{"formula": "IrSbSe", "sg": "No. 14", "case": "keeping the IrSbTe lattice", "xc": "DFT (r2SCAN)", "mean nearest-neighbour distance [angstrom]": 2.654, "average distance from the Se site to its 4 nearest neighbors [angstrom]": 2.700}
{"formula": "NaCaHfNbO6", "sg": "No. 216", "xc": "DFT (r2SCAN)", "remark": "doubtful", "hole effective mass m_h* harmonically averaged over directions [m0]": 1.457}
{"formula": "TlCdCrCl6", "sg": "No. 149", "xc": "DFT (PBEsol)", "ΔH_f [eV/atom]": -1.10}
{"formula": "In5PAs4", "sg": "R-3m", "xc": "DFT (r2SCAN)", "ΔH_f [eV/atom]": -0.14}
{"formula": "ZnSiPAs", "sg": "No. 9", "xc": "DFT (r2SCAN)", "lowest optical phonon frequency at Γ (imaginary shown as negative) [1/cm]": 93.51}
{"formula": "θ-Al2Cu", "xc": "rSCAN", "remark": "doubtful: it includes the strain energy of another functional's geometry", "ΔH_f [eV/atom]": -0.16, "experimental value": "formation enthalpy = -40.2 kJ/mol, or -0.139 eV/atom (θ)"}
{"formula": "andalusite (Al2SiO5)", "case": "under an applied pressure of 4 GPa", "xc": "DFT (r2SCAN)", "cell parameter a [angstrom]": 7.698, "lattice parameter b [angstrom]": 7.833, "lattice parameter c [angstrom]": 5.529, "crystallographic density D_x [g cm⁻³]": 3.229, "mean nearest-neighbour distance [angstrom]": 1.693, "shortest center-to-vertex distance in the Al coordination polyhedron [angstrom]": 1.802, "experimental value": "Al2SiO5 (Pnnm): a = 7.793, b = 7.897, c = 5.556 Å (single crystal, single-crystal X-ray diffraction, on the paper's own axes); Al2SiO5 (andalusite, Pnnm) at ambient pressure: density = 3.144 g/cm³ (298 K)"}
{"formula": "Cs2Na2ZrSe4", "sg": "No. 21", "xc": "hybrid DFT (HSE06)", "theoretical bandgap energy [eV]": 3.41}
{"formula": "C3H5NSe2", "sg": "P-1", "xc": "DFT (LDA)", "atomic volume [Å³ per atom]": 11.6}
{"formula": "Fe4Co3PdB4", "sg": "Amm2", "xc": "rSCAN", "remark": "doubtful: it includes the strain energy of another functional's geometry", "ΔH_f [eV/atom]": -0.16}
{"formula": "Cs2NiRhS4", "sg": "No. 13", "case": "[010] axis strained uniaxially by -1%", "xc": "DFT (r2SCAN)", "d_max from Cs to its first coordination shell [angstrom]": 3.711, "average transverse strain [%]": 0.244}
{"formula": "Mg2Pd2Ga3", "sg": "No. 12", "xc": "SevenNet-l3i5 (machine-learned potential)", "lowest optical phonon frequency at Γ (imaginary shown as negative) [1/cm]": 61.47}